| formula | symmetry | system | theory | result | measured |
|---|---|---|---|---|---|
| spinel magnesium orthogermanate | - | (001) biaxial strain, ε = -1% | DFT-LDA | total energy per atom referenced to zero strain 2.020 meV/atom; avg. in-plane stress (+ = tension) -3.292 GPa | - |
| alpha-lithium magnesium nitride | #216 | - | HSE06 hybrid DFT | theoretical VBM–CBM gap 3.55 eV | LiMgN (alloy, Fm-3m): band gap 3.2 eV (photoacoustic spectroscopy) |
| YHgGa₂Al | #22 | - | r2SCAN meta-GGA | lattice parameter a 5.953 Å; b-axis length 5.962 Å; length of lattice vector c 11.24 Å; ρ 7.592 g/cc; mean nearest-neighbour distance 2.656 Å; mean bond length at the Hg site for 8-fold coordination 2.818 Å | - |
| Ti₃GeN₂ | #194 | - | DFT (PBEsol) | ΔHf -1.54 eV/atom | - |